DFT results

CaCl2-type CaBr$_{2}$ (space group Pnnm) by hybrid DFT (HSE06) => calculated lowest direct band-gap energy E$_{dir}$ 5.817 eV
HfSi$_{2}$ (space group P6/mmm) by DFT (PBEsol) => E$_{form}$ -0.25 eV per atom
orthorhombic LuLaO$_{3}$ by DFT (PBE) => longest Lu–neighbour distance in the first coordination sphere 2.234 Å
B$_{2}$NAs (space group R3m), on the lattice of B2NP by AM05 => mean density of states in a window of roughly ±0.2 eV centred on E$_{F}$ 0.084 states/eV per atom
W2Mo2S7Se (space group Pm) by HSEsol => calculated lowest direct band-gap energy E$_{dir}$ 1.850 eV
zinc-blende InAs (space group F-43m), -1.5% uniaxial strain along [111] by DFT (PBE) => cell volume per atom 29.6 Å3/atom; vs measured: unstrained InAs (F-43m): volume 27.79 Å³/atom (diffraction)
Zr10AlPb6Sn (space group P-31m) by DFT (r2SCAN) => cell volume per atom 22.7 Å3/atom
ferroelectric orthorhombic HfO$_{2}$ by BLYP => cell volume per atom 11.8 Å3/atom; vs measured: HfO2 (P21/c): volume 11.53 Å³/atom (diffraction)